First-principles data

- cubic CaTiO₃: r2SCAN+rVV10 volume 11 A^3/atom; vs experiment: CaTiO3 (Pnma): volume = 11.17 Å³/atom (298 K, diffraction)
- cubic CdTe: DFT-PBEsol volume 34 A^3/atom; vs experiment: volume = 34.01 Å³/atom (diffraction)